| Crystal | Symmetry | System | experiment | Method | Remark | Result |
|---|---|---|---|---|---|---|
| RbLiZnTe2 | P3m1 | - | - | DFT-HSE06 | - | calculated direct gap Eg,dir 1.622 eV |
| Ta2HfW3 | Cmmm, #65 | - | - | DFT-PBEsol | - | bulk modulus K 234 GPa |
| TaRhAgCu | F-43m, #216 | - | - | AM05 | - | atomic volume 14.8 Å^3/atom |
| TiSiC2 | R3m, #160 | - | - | PET-OMAD-S (machine-learned potential) | - | heat of formation -0.07 eV/atom |
| Pt2AuZn3 | P4/mmm, #123 | under an applied pressure of 4.5 GPa | - | DFT-PBEsol | - | calculated electronic band gap 0.00 eV |
| wurtzite AlAs | - | uniaxial [0001] strain of +2.4% | - | DFT-r2SCAN | - | mean lateral strain ε_lat -0.408 % |
| chalcopyrite AgAlS2 | - | +2.4% isotropic strain within the (001) plane | unstrained AgAlS2 (I-42d): volume 20.80 Å³/atom (diffraction) | DFT-r2SCAN | - | atomic volume 21.4 Å^3/atom |
| full-Heusler FeCo2Ga | - | uniaxial [111] strain of -0.75% | - | CHGNet 0.3.0 (machine-learned potential) | without LO-TO splitting | maximum zone-center phonon frequency (no LO-TO splitting) 164 cm^-1 |
| Y2Fe2Ga | Immm, #71 | using the Y2Ru2Ga cell parameters | - | SevenNet-0 (machine-learned potential) | - | min. optical phonon freq. at Γ (imag. as negative) 83.82 cm^-1 |
| KSbS2 | C2/c, #15 | uniaxial ε_[010] = +1.5%, ε⊥ = 0 | - | DFT-r2SCAN | - | strain energy Es 0.393 meV atom⁻¹; axial stress under uniaxial loading (tensile positive) 0.274 GPa |
| Be2Zn3S4Te | R3m, #160 | - | - | PET-OMAD-S (machine-learned potential) | - | elastic stiffness constant C44 32.85 GPa; polycrystalline Poisson's ratio ν (Hill average) 0.286; longitudinal wave velocity of the polycrystalline aggregate 5.461 km s⁻¹; S-wave velocity of the polycrystalline material 2.990 km s⁻¹; elastic Debye temperature θD 373.5 K |
| ordered Sn0.25Si0.75O2 | P3, #143 | - | - | MACE-MPA-0+D3(BJ) (machine-learned potential) | - | atomic volume 17.5 Å^3/atom |
| CdAs2 | I4122, #98 | under an applied pressure of 3 GPa | - | DFT-PBEsol | - | atomic volume 23.2 Å^3/atom |
| Sc2TiZn3 | Cmmm, #65 | - | - | PBEsol+DMFT | - | highest long-lived on-site d-electron moment in the paramagnetic (PM) phase 0.673 Bohr magnetons; maximum short-time (τ = 0) d-shell moment 1.843 Bohr magnetons; quasiparticle mass renormalisation 1.303 |
| ordered Hg0.75Cd0.25Se0.5Te0.5 | Pmm2, #25 | - | - | AM05 | - | heat of formation -0.28 eV/atom |
| ordered GaP0.5Sb0.5 | Pmn21, #31 | - | - | DFT-HSE06 | - | calculated direct gap Eg,dir 0.599 eV |
| Ti3TaCN3 | P4/mmm, #123 | - | - | DFT-HSE06 | without LO-TO splitting | maximum zone-center phonon frequency (no LO-TO splitting) 703 cm^-1 |
| PdAu2Sn4 | R-3m | +1% uniaxial strain along [0001] | - | PET-MAD-S 1.6 (machine-learned potential) | - | atomic volume 23.1 Å^3/atom |
| NbMoSi4 | C2/m | - | - | SevenNet-l3i5 (machine-learned potential) | - | G_VRH 90.49 GPa; Young's modulus (Voigt–Reuss–Hill average) 237.5 GPa; polycrystalline Poisson's ratio ν (Hill average) 0.312; longitudinal wave velocity of the polycrystalline aggregate 7.522 km s⁻¹; S-wave velocity of the polycrystalline material 3.930 km s⁻¹; elastic Debye temperature θD 540.2 K |
| InZr4Cu | P4/mmm, #123 | - | - | DFT-PBEsol | - | atomic volume 20.3 Å^3/atom |
| NaScTe2 | P-3m1, #164 | - | - | TASK | - | conduction-band effective mass 0.86 m_e |
| BaZn2MgSi2O8 | P-3, #147 | - | - | DFT-PBEsol | - | heat of formation -2.56 eV/atom |
| IrPtSn4 | P4/mmm, #123 | +1.6% isotropic strain within the (001) plane | - | DFT (LDA) | - | min. optical phonon freq. at Γ (imag. as negative) 86.93 cm^-1 |
| BeCuSn2As4 | I-42m, #121 | - | - | MACE-MPA-0 (machine-learned potential) | - | bulk modulus K 62 GPa |